Computed values

Compound, Symmetry, Case, observed, Theory, Remark, Calculated band gap [eV]
AlSiO₃, P3̄1m, ε_biax = +0.5% in the (0001) plane, -, PBEsol, -, 5.12
BaSrHgSi, F-43m, -, -, sX-LDA, doubtful: the gap is so narrow that the bands may be crossed or inverted, 0.06
Pb2CdSnSe4, R-3m, -, -, HISS, -, 0.72
Cu₂ZnGeS₃Te, Cm, -, -, HSE06, -, 1.18
CaIrO3-type MgGeO₃, -, "+2% (100) biaxial strain, out-of-plane dimension fixed", "unstrained MgGeO3 (Pbca): optical gap = 5.68 eV (polycrystal, 295 K, diffuse reflectance)", PBEsol, -, 2.43
Li₂ZnSiTe₄, I4̄, -, -, SCAN0, -, 3.30
Fe₈Co₃Pt₂Ni₃, Amm2, -, -, PBEsol, -, 0.00
In3GaAl2As6, C222, -, -, evGW@r²SCAN, -, 1.30
AgIn₆Sn, P4/mmm, -, -, PBEsol, -, 0.00
Sc3Pd2GaSn3, P-6, on the lattice of Sc3Pd2Al3Ga, -, HSE06, -, 0.00
SeO2, Pmc21, "+2% biaxial strain in the (010) plane, other dimensions held", -, GAM, -, 3.63
SnMo₂S₈, P3̄m1, -, -, LDA, -, 0.00
VWS₂Se₂, P3̄m1, -, -, HLE17, -, 0.00
HfZr2S2Te3Se, P1, Cm order with 44% unlike pairs, -, HSE06+D3(BJ), -, 0.00
Ag4CuIn3, P3m1, +0.8% biaxial strain in the (11-20) plane, -, r2SCAN, -, 0.00
CdTiO3, Pnma, -1.6% uniaxial strain along [001], "unstrained CdTiO3 (Pnma): band gap = 2.8 eV (powder, diffuse reflectance)", GW (G0W0 from PBE), -, 3.66